* ScFeCl6 (scandium iron chloride), 2D sheet, +1% in-plane biaxial strain: HSE06 hybrid DFT magnetic moment 0.62 μB per atom
* SnCdO2 (tin cadmium oxide) [#99]: PBE+D3(BJ) electron effective mass 0.36 electron masses
* Sn2Si2CGe3 [#160], biaxial ε∥ = -3%, (0001) plane: GFN1-xTB (tight binding) volume 21.1 Å³ per atom
* FeCoPtNi intermetallic [#25], +1.6% axial strain in the [010] direction: DFT (PBEsol) magnetic moment 1.36 μB per atom; vs lab value: unstrained Fe0.25Co0.25Ni0.25Pt0.25 (alloy, Fm-3m): saturation moment per atom 1.464 μB (magnetization isotherm at 50 K)
* AlNbC2 [P63mc]: PET-OMAD-S (machine-learned potential) shear modulus (Hill average) 51.13 GPa, Young's modulus (Hill average) 137.9 GPa, elastic constant C11 256.6 GPa, elastic constant C12 146.7 GPa, elastic constant C13 123.7 GPa, elastic constant C33 150.1 GPa
* cubic SrZrO3 [Pm-3m]: DFT (PBEsol) volume 14.1 Å³ per atom; vs lab value: SrZrO3 (Pnma): volume 13.79 Å³/atom (diffraction)
* Ca2Cr2GeO7 [P-421m]: PBE+U largest spin moment on one atom 2.830 μB
* Cd2TeSe [Cm], +3% uniaxial strain along [010]: HSE06@PBE calculated smallest direct gap 1.118 eV